First-principles data

Formula  Symmetry  experimental value  Functional  Average volume per atom [Å³/atom]
SrTeF₆  C2/m  -  PBEsol  22.1
LaSi  P2₁/m  LaSi (Pnma): volume = 25.16 Å³/atom (diffraction)  PBEsol  24.7